DFT results

| crystal | space group | case | theory | volume per atom [Å³ per atom] | experiment |
|---|---|---|---|---|---|
| Al3Ga2InSb6 | Cm | - | PBEsol | 29.9 | - |
| ZrMn3K2F12 | R-3m | - | PBE+U | 18.8 | - |
| L11 AgPt | R-3m | - | EAM (force field) | 15.3 | - |
| antiperovskite InLa3N | - | biaxially strained by -3% in the (001) plane | optB88-vdW | 26.4 | unstrained InLa3N (Pm-3m): volume = 26.96 Å³/atom (diffraction) |
| cubic aluminum phosphide | - | - | optB88-vdW | 20.8 | - |
| Ti3TaSi4 | Pmmm | P = 3 GPa | PET-MAD-S 1.6 (machine-learned potential) | 14.4 | - |
| AlSc2N3 | P-3m1 | uniaxial [1-100] strain of +2% | rSCAN | 10.5 | - |
| tin (Sn) | Imma | biaxially strained by -4.5% in the (001) plane | r²SCAN | 26.3 | unstrained Sn (I41/amd): volume = 27.05 Å³/atom (diffraction) |
| Mn6Ho12Li | Im-3 | - | PBE | 24.0 | - |
| ZnHgS2 | P3m1 | uniaxial [11-20] strain of -1% | PBE | 23.4 | - |
| Ruddlesden-Popper Sr2SnO4 | I4/mmm | +1% biaxial strain in the (001) plane | rigid-ion Morse (force field) | 15.2 | - |
| Ti3NbO8 | C2/m | - | MACE-MPA-0 (machine-learned potential) | 11.2 | - |
| Ta2AsP | Imm2 | biaxially strained by -1% in the (001) plane | rSCAN | 16.3 | - |
| Hf2SiGeTe8 | Pmmm | - | PET-OMat-S (machine-learned potential) | 31.9 | - |
| TiTa2CN2 | Amm2 | - | rev-vdW-DF2 | 11.4 | - |
| Al2Hf4CN | P-3m1 | - | PBE | 16.3 | - |